{"formula": "KNO", "sg": "P-1, #2", "xc": "DFT-HSE06", "calculated direct gap E_g^dir [eV]": 3.94}
{"formula": "KTlTe3", "sg": "C2/c, #15", "xc": "r2SCAN+rVV10", "net magnetic moment μ [μ_B/atom]": 0.0}
{"formula": "AgCdAl8", "sg": "R3m", "xc": "anisotropic Eliashberg theory in r2SCAN", "superconducting transition temperature from anisotropic Eliashberg theory with the r2SCAN functional [K]": 0.2}
{"formula": "Li3Y2Co9O18", "sg": "C2/m", "xc": "DFT-r2SCAN", "formation enthalpy [eV per atom]": -1.9}
{"formula": "NaPt", "sg": "P63/mmc, #194", "xc": "DFT-r2SCAN", "volume [A^3/atom]": 24}
{"formula": "LiTlTe", "sg": "F-43m, #216", "xc": "r2SCAN+rVV10", "net magnetic moment μ [μ_B/atom]": 0.0}
{"formula": "YBi2Te", "sg": "Cmcm, #63", "xc": "rev-vdW-DF2", "formation enthalpy [eV per atom]": -0.7}
{"formula": "SmPt3B", "sg": "P4mm", "xc": "DFT-r2SCAN", "remark": "4f moments left out", "net magnetic moment μ [μ_B/atom]": 0.0}
{"formula": "CaWO4", "sg": "I41/a", "xc": "DFT-HSE06", "formation enthalpy [eV per atom]": -2.7, "measured": "formation enthalpy -387 kcal/mol (298 K)"}
{"formula": "Ba6CdSn3Nb2O18", "sg": "I4mm", "xc": "DFT-r2SCAN", "formation enthalpy [eV per atom]": -2.7}
{"formula": "ScMgZr2", "sg": "Fm-3m, #225", "xc": "DFT-r2SCAN", "calculated band-gap energy [eV]": 0.0}
{"formula": "Mg2ZrTl", "sg": "P4/mmm, #123", "xc": "DFT-r2SCAN", "remark": "the magnetic order is undecided", "net magnetic moment μ [μ_B/atom]": 0.0}
{"formula": "SrSbF", "sg": "P4/nmm, #129", "xc": "r2SCAN, for the best-conducting or the mean polarisation", "photon energy for an interband contribution of 1 to the imaginary permittivity (light polarized along the best-conducting direction or polarization-averaged) [eV]": 0.65, "energy of the lowest-lying plasmon mode for the most conducting or the mean polarization [eV]": 7.26}
{"formula": "Sr2LuSbO6", "sg": "Fm-3m, #225", "xc": "DFT-r2SCAN", "remark": "without LO-TO splitting", "maximum zone-center phonon frequency (no LO-TO splitting) [1/cm]": 821}
{"formula": "LiScMo2O8", "sg": "P-3m1, #164", "xc": "DFT-r2SCAN", "electronic contribution to the dielectric constant from r2SCAN": 3.59}
{"formula": "BaPt2Al2", "sg": "P4/nmm, #129", "xc": "r2SCAN+rVV10, from the optical spectrum", "free-carrier plasma energy [eV]": 4.80}
{"formula": "Er2NiSn6", "sg": "Cmmm, #65", "xc": "PBEsol, quasi-harmonic to first order", "average linear thermal expansion coefficient from 300 to 1000 K calculated with PBEsol [10⁻⁶/K]": 14.7, "α_L (directional mean, 300 K, PBEsol) [10⁻⁶/K]": 14.3, "PBEsol Grüneisen parameter γ at room temperature": 1.76, "α_V B_T (300 K, PBEsol) [MPa/K]": 3.09}
{"formula": "PdTl2", "sg": "Fm-3m, #225", "xc": "DFT-r2SCAN", "ρ_calc [g/cm^3]": 11.62, "E_compound − E_competing phases [meV/atom]": 32, "cohesive energy of the solid [eV per atom]": 2.89, "D(E_F) [per eV per atom]": 0.37}
{"formula": "K2TeCl4", "sg": "P4/mmm, #123", "xc": "DFT-HSE06", "calculated band-gap energy [eV]": 2.1}
{"formula": "Pt3In7", "sg": "Im-3m", "xc": "a learned potential, Reuss's bound at 300 K, on a structure that the potential relaxed and DFT didn't", "K_R (300 K, MLIP) [GPa]": 106.2}
{"formula": "antiferrodistortive SrTiO3", "xc": "DFT-r2SCAN", "ρ_calc [g/cm^3]": 5.11, "E_compound − E_competing phases [meV/atom]": -47, "cohesive energy of the solid [eV per atom]": 6.45, "measured": "SrTiO3 (tausonite, cubic perovskite, Pm-3m): density 5.12 g/cm³"}
{"formula": "AgTe", "sg": "P21/c, #14", "xc": "DFT-r2SCAN", "volume [A^3/atom]": 27, "measured": "AgTe (Pnma): volume 25.74 Å³/atom (diffraction)"}
{"formula": "HfTcSi", "sg": "P-62m, #189", "xc": "DFT (LDA)", "volume [A^3/atom]": 15}
{"formula": "TlInS2", "sg": "Fd-3m, #227", "xc": "derived from perturbation theory for the dielectric response (r2SCAN)", "largest principal refractive index": 3.34, "⟨Z*⟩(In) [e]": 4.49}
{"formula": "Li3Pt3H4", "sg": "P2/m, #10", "xc": "DFT-r2SCAN", "ρ_calc [g/cm^3]": 10.93, "E_compound − E_competing phases [meV/atom]": 30, "cohesive energy of the solid [eV per atom]": 3.57, "D(E_F) [per eV per atom]": 0.15}
{"formula": "PdPtSn2", "sg": "P-3m1, #164", "xc": "DFT-r2SCAN", "net magnetic moment μ [μ_B/atom]": 0.0}
{"formula": "CdCN2", "sg": "R-3m, #166", "xc": "r2SCAN+rVV10", "ρ_calc [g/cm^3]": 4.85, "cohesive energy of the solid [eV per atom]": 4.71}
{"formula": "Na2PtBr6", "sg": "P21/c, #14", "xc": "r2SCAN, of the electrons alone, at long wavelengths", "optical anisotropy Δn": 0.041, "refraction index": 2.127}
{"formula": "AgAuS", "sg": "Fddd, #70", "xc": "DFT-r2SCAN", "ρ_calc [g/cm^3]": 8.84, "E_compound − E_competing phases [meV/atom]": 23, "cohesive energy of the solid [eV per atom]": 3.19, "measured": "AgAuS (petrovskaite): density 9.44 g/cm³ (X-ray density)"}
{"formula": "YCrF6", "sg": "R-3", "xc": "r2SCAN+U", "ρ_calc [g/cm^3]": 4.96}
{"formula": "TiO(OH)2", "sg": "Pbam, #55", "xc": "DFT-r2SCAN", "volume [A^3/atom]": 9}
{"formula": "Pb2AcF7", "sg": "R3m, #160", "xc": "r2SCAN+rVV10", "ρ_calc [g/cm^3]": 8.08, "E_compound − E_competing phases [meV/atom]": 34, "cohesive energy of the solid [eV per atom]": 5.00}